{"compound": "cubic SnMg4GeO8", "space_group": "F-43m", "method": "MACE-MPA-0 (machine-learned potential)", "Voigt–Reuss–Hill shear modulus [GPa]": 79.30, "E_VRH [GPa]": 203.1, "elastic stiffness c11 [GPa]": 230.9, "elastic stiffness c12 [GPa]": 116.1, "elastic stiffness c44 [GPa]": 98.47, "Voigt-Reuss-Hill Poisson ratio ν_VRH": 0.281}
{"compound": "rhombohedral ZnNiAgLa", "space_group": "R3m", "system": "lattice fixed to that of LaRhNiZn", "method": "DFT (r2SCAN)", "electronic density of states near the Fermi level (within about 0.2 eV) [states/eV per atom]": 0.579, "mean Fermi velocity ⟨vF⟩ [10⁵ m/s]": 4.507, "direction-averaged Drude plasma frequency [eV]": 4.588, "free-carrier plasma energy in the ab plane [eV]": 5.144, "intraband plasma frequency ωp (E ∥ c) [eV]": 3.197, "ρ × λ (directional average) [10⁻¹⁶ Ω m²]": 13.12}
{"compound": "orthorhombic silver antimony disulfide", "space_group": "Pnma", "method": "r2SCAN+D3(BJ)-ATM", "volume [A^3/atom]": 23.3, "measured": "AgSbS2 (C2/c): volume 23.17 Å³/atom (diffraction)"}
{"compound": "BeZn4Se3Te2", "space_group": "Imm2", "method": "DFT (r2SCAN)", "electron effective mass [m_0]": 0.16}
{"compound": "rhombohedral Sc4HgSb4S", "space_group": "R3m", "method": "DFT-PBEsol", "calculated density [g/cm^3]": 4.564, "mean nearest-neighbour distance [angstrom]": 2.712, "a [angstrom]": 4.498, "c [angstrom]": 56.03, "average distance from the Sc site to its 4 nearest neighbors [angstrom]": 2.786}
{"compound": "tetragonal Zn3BeS4", "space_group": "P-4m2", "method": "PET-OMAD-S (machine-learned potential)", "Voigt–Reuss–Hill shear modulus [GPa]": 39.27, "E_VRH [GPa]": 101.3, "elastic stiffness c11 [GPa]": 140.1, "elastic stiffness c12 [GPa]": 33.51, "elastic stiffness c13 [GPa]": 64.09, "elastic stiffness c33 [GPa]": 117.5}
{"compound": "hexagonal silicon(IV) oxide", "space_group": "P6322", "system": "under uniaxial strain of +1.6% in the [0001] direction", "method": "AM05", "energy relative to the unstrained structure [meV/atom]": 2.616, "axial stress under uniaxial loading (tensile positive) [GPa]": 3.448}
{"compound": "tetragonal ZnCd2S2Te", "space_group": "I-4m2", "method": "evGW@r2SCAN", "calculated energy band gap [eV]": 1.82}
{"compound": "Ga2Al3P2Sb3", "space_group": "R3m", "method": "r2SCAN+SOC", "formation enthalpy [eV per atom]": -0.34}
{"compound": "hexagonal PdCaAs", "space_group": "P-6m2", "method": "SevenNet-l3i5 (machine-learned potential)", "volume [A^3/atom]": 21.8}
{"compound": "rhombohedral SnGe3", "space_group": "R3m", "system": "(0001) plane strained biaxially by +0.5%", "method": "DFT (r2SCAN)", "electronic density of states near the Fermi level (within about 0.2 eV) [states/eV per atom]": 0.042, "energy relative to the unstrained structure [meV/atom]": 0.405, "average of the two in-plane principal stresses (tension taken as positive) [GPa]": 0.697}
{"compound": "tetragonal GaAgSrN", "space_group": "P4/nmm", "method": "DFT (r2SCAN)", "electronic density of states near the Fermi level (within about 0.2 eV) [states/eV per atom]": 0.250}
{"compound": "orthorhombic SnGaAu2Sr", "space_group": "Imm2", "method": "r2SCAN-L", "electronic density of states near the Fermi level (within about 0.2 eV) [states/eV per atom]": 0.463}
{"compound": "MgNi2Sb", "space_group": "Fm-3m", "method": "optB88-vdW", "lowest optical phonon frequency at Γ (imaginary shown as negative) [1/cm]": 96.26}
{"compound": "orthorhombic Cd3BeSe2Te2", "space_group": "Cmm2", "method": "DFT-PBEsol", "remark": "doubtful", "ε∞ (isotropic average)": 8.280, "n∞ (orientational average)": 2.878}
{"compound": "Nowotny–Juza lithium zinc arsenide", "method": "GW (G₀W₀@PBE)", "calculated lowest direct bandgap [eV]": 1.450, "measured": "band gap 1.5 eV (direct)"}
{"compound": "trigonal ZnCdMg4O6", "space_group": "P-3m1", "method": "WC", "electron effective mass [m_0]": 0.37}
{"compound": "B7N4P3", "space_group": "I-4m2", "method": "DFT (r2SCAN)", "formation enthalpy [eV per atom]": -0.54}
{"compound": "orthorhombic Cu2AgRh", "space_group": "Pmm2", "method": "r2SCAN+SOC", "calculated energy band gap [eV]": 0.00}
{"compound": "trigonal Zn2MgAs2", "space_group": "P-3m1", "method": "PET-OMat-S (machine-learned potential)", "lowest optical phonon frequency at Γ (imaginary shown as negative) [1/cm]": 67.01}
{"compound": "cubic CuRu2W", "space_group": "Fm-3m", "method": "PET-OMat-S (machine-learned potential)", "K0 [GPa]": 250}
{"compound": "orthorhombic AlNiPtCo2Si", "space_group": "I212121", "system": "(100) plane strained biaxially by -1.5%", "method": "PET-OMAD-S (machine-learned potential)", "lowest optical phonon frequency at Γ (imaginary shown as negative) [1/cm]": 85.18}
{"compound": "orthorhombic MgCd5S4Te2", "space_group": "Pmm2", "method": "r2SCAN+D3(BJ)-ATM", "remark": "doubtful", "ε∞ (isotropic average)": 5.855, "n∞ (orientational average)": 2.420}
{"compound": "half-Heusler PtHfGe", "space_group": "F-43m", "system": "(111) plane strained biaxially by +0.8%", "method": "hybrid DFT (HSE06)", "calculated lowest direct bandgap [eV]": 1.880}
{"compound": "orthorhombic BiZrSe", "space_group": "Immm", "system": "lattice fixed to that of ZrSbSe", "method": "r2SCAN+SOC", "electronic density of states near the Fermi level (within about 0.2 eV) [states/eV per atom]": 0.178}
{"compound": "YScIn2N4", "space_group": "P4mm", "system": "-3% uniaxial strain along [001]", "method": "DFT (r2SCAN)", "a [angstrom]": 3.374, "c [angstrom]": 9.001, "calculated density [g/cm^3]": 6.799, "mean nearest-neighbour distance [angstrom]": 2.208, "shortest N nearest-neighbour distance [angstrom]": 2.166, "maximum first-shell bond length around nitrogen [angstrom]": 2.387}
{"compound": "rhombohedral Zn2HgMg2S5", "space_group": "R3m", "method": "PET-OMat-S (machine-learned potential)", "formation enthalpy [eV per atom]": -0.90}
{"compound": "rhombohedral Ti2Pt2GePb", "space_group": "R3m", "method": "DFT (LDA)", "volume [A^3/atom]": 18.4}
{"compound": "ZrPbO4", "space_group": "Cmmm", "method": "DFT-PBEsol", "aggregate shear-wave velocity VS [km s⁻¹]": 3.070, "Debye temperature derived from elastic moduli [K]": 430.6}
{"compound": "In2Bi", "space_group": "P63/mmc", "method": "DFT (LDA)", "remark": "doubtful: it includes the strain energy of another functional's geometry", "formation enthalpy [eV per atom]": 0.03}
{"compound": "SiC", "space_group": "C2/m", "method": "GFN1-xTB (tight binding)", "volume [A^3/atom]": 11.6, "measured": "SiC (24-layer polytype, R3m): volume 10.37 Å³/atom (diffraction)"}
{"compound": "AlBAs2", "space_group": "R3m", "system": "-3% uniaxial strain along [1-100]", "method": "DFT-PBEsol", "energy relative to the unstrained structure [meV/atom]": 7.798, "axial stress under uniaxial loading (tensile positive) [GPa]": -4.454}